Simulation summary

Within optB86b-vdW, SrCd₅P₄ [P3̄m1] (remark: doubtful: it includes the strain energy of another functional's geometry) is found to have a formation enthalpy of -0.3 eV atom⁻¹.
IrPb [P63/mmc] was studied in optB88-vdW, where its Debye temperature from elastic constants equals 196.2 K.
Within PBEsol, FeCl₂F₆ [R3̄] (at p = 3 GPa) is found to have a DOS within ~0.2 eV of E_F of 0.538 states/eV per atom, a DOS spin polarization near E_F of 93.34 % and a largest single-site spin moment (m_max) of 2.169 μB.
Within optPBE-vdW, Hf₃Pt [Pm3̄n] is found to have a DOS within ~0.2 eV of E_F of 1.158 states/eV per atom.
ZrWGe [I4/mmm] was studied in PBEsol, where its formation enthalpy equals -0.5 eV atom⁻¹.
Hf3In2 [R-3m] (at 2 GPa) was studied in rSCAN, where its mean atomic volume equals 21 Å³/atom.
Within r²SCAN, Mg2CrTaN4 [P2/m] (+1.5% uniaxial strain along [100]) is found to have a largest single-site spin moment (m_max) of 2.743 μB, an elastic strain energy of 2.844 meV per atom and a uniaxial normal stress (compression negative) of 6.261 GPa.
Within DD-PBE0, CsRbLi2Br4 [Imm2] (+3.6% shear strain between [100] and [010]) is found to have a calculated minimum vertical band gap of 6.935 eV.
Sc₂CuIn₃ [P3m1] was studied in PET-OMAD-S (machine-learned potential), where its formation enthalpy equals -0.4 eV atom⁻¹.
Bi₃Se₄ [R3̄m] (+2% strain along the [0001] axis, no transverse cell relaxation) was studied in GFN1-xTB (tight binding) (remark: doubtful: it relaxed to a cell whose proportions differ from the given one's by over 8%), where its elastic strain energy equals 1.315 meV per atom and its uniaxial normal stress (compression negative) equals 0.764 GPa.
Ti₂RuNiBi₂ [I4̄2d] ((001)-plane biaxial strain: +0.8%) was studied in HSE06, where its out-of-plane strain normal to (001) equals -0.684 %.
La₂PdNiSb₂ [P6̄m2] was studied in AM05, where its mean atomic volume equals 24 Å³/atom.
Within MACE-MPA-0 (machine-learned potential), MnNi₂Al₃ [P4/mmm] is found to have a B_0 of 130 GPa.
LiTaO₃ (lithium tantalate) [Pnma] (at p = 3 GPa) was studied in GLLB-SC, where its calculated electronic band gap equals 5.3 eV. Measurements on LiTaO3 (R3c) at ambient pressure find a band gap of 4.71 eV (UV absorption edge).
VWS₂Se₂ [P3̄m1] was studied in r2SCAN+D3(BJ)+SOC, where its net magnetic moment μ equals 0.2 μB per atom.
SiBr₄ (silicon tetrabromide) [I4̄3m] (at p = 2 GPa) was studied in HSE06+D3, where its cell length a equals 6.916 Å, its ρ equals 3.491 g/cm3, its nearest-neighbor distance averaged over all atoms equals 2.177 Å, its shortest Si–neighbor distance in the first coordination shell equals 2.177 Å, its first-shell Si bond distance (max.) equals 2.177 Å and its relative change in volume ΔV/V_0 equals -23.85 %. In experiments on SiBr4 (cubic, Pa-3) at ambient pressure, the density is 3.292 g/cm³ (194 K).
Within r²SCAN, W3VMn8 [P3m1] (-1.2% biaxial strain in the (0001) plane) is found to have a mean atomic volume of 12 Å³/atom.
Within r2SCAN+rVV10, TiPtCo₂ [P2₁/m] is found to have a calculated electronic band gap of 0.0 eV.
Within PBEsol, Li₄FeN₂ (lithium nitridoferrate(II)) [Immm] (remark: doubtful: this method may have relaxed the cell to another structure than the given one) is found to have a Hill-averaged shear modulus G_H of 29.12 GPa and an isotropic Young's modulus in the Voigt–Reuss–Hill (VRH) scheme of 72.53 GPa.
Within HSE06, LaCo₂Zn₂ [I4/mmm] (remark: doubtful: a missing or small moment may come from starting with too little spin, or none) is found to have a mean atomic volume of 17 Å³/atom.
Within PET-OMAD-S (machine-learned potential), Pb₃Se₄ [C2/m] is found to have a B_0 of 30 GPa.
ScNiCr₂O₆ [R3] (-3.6% strain along the [112̄0] axis, no transverse cell relaxation) was studied in PBEsol, where its DOS within ~0.2 eV of E_F equals 0.466 states/eV per atom, its DOS spin polarization near E_F equals 99.91 %, its largest single-site spin moment (m_max) equals 2.394 μB, its elastic strain energy equals 14.62 meV per atom and its uniaxial normal stress (compression negative) equals -13.16 GPa.
Li₂HgGeS₂Se₂ [Fmm2] ((001)-plane biaxial strain: -1%) was studied in WC, where its calculated electronic band gap equals 1.2 eV.
Within HISS, SmCsSe2 [R-3m] is found to have a calculated electronic band gap of 0.0 eV.
Hf₂Ti₂Ge₃ [C2/m] was studied in SOGGA, where its mean atomic volume equals 17 Å³/atom.
VAu₂ [P6/mmm] was studied in MACE-MPA-0 (machine-learned potential) (remark: not the ground state), where its B_0 equals 124 GPa.
Within LDA, MnGeSe₄ [C2/m] (ferromagnetic (110) planes stacked antiferromagnetically) (remark: doubtful: it includes the strain energy of another functional's geometry) is found to have an energy relative to the FM-initialized state of 106.2 meV per Mn atom.
ScTaO₄ (scandium tantalate) [P2₁] (+4.5% [100]/[010] shear strain) was studied in r²SCAN, where its electron effective mass equals 2.31 mₑ.
Pb2SrCaSe4 [P2/m] was studied in PET-MAD-S 1.6 (machine-learned potential), where its B_0 equals 48 GPa.
Ga₂Al₅P₇ [R3m] (+2% strain along the [112̄0] axis, no transverse cell relaxation) was studied in PBEsol, where its harmonic mean of the directional hole effective masses equals 0.314 mₑ, its elastic strain energy equals 3.829 meV per atom and its uniaxial normal stress (compression negative) equals 3.048 GPa.
AgCuZnSnTe₄ [C2] was studied in PBEsol, where its mean atomic volume equals 30 Å³/atom.
BaSi4O9 [C2] was studied in MACE-MPA-0 (machine-learned potential), where its Hill-averaged shear modulus G_H equals 62.94 GPa, its isotropic Young's modulus in the Voigt–Reuss–Hill (VRH) scheme equals 164.6 GPa, its isotropic Poisson ratio (VRH) equals 0.307, its polycrystalline P-wave velocity equals 7.549 km/s, its shear sound speed (polycrystalline) equals 3.981 km/s and its Debye temperature from elastic constants equals 582.8 K.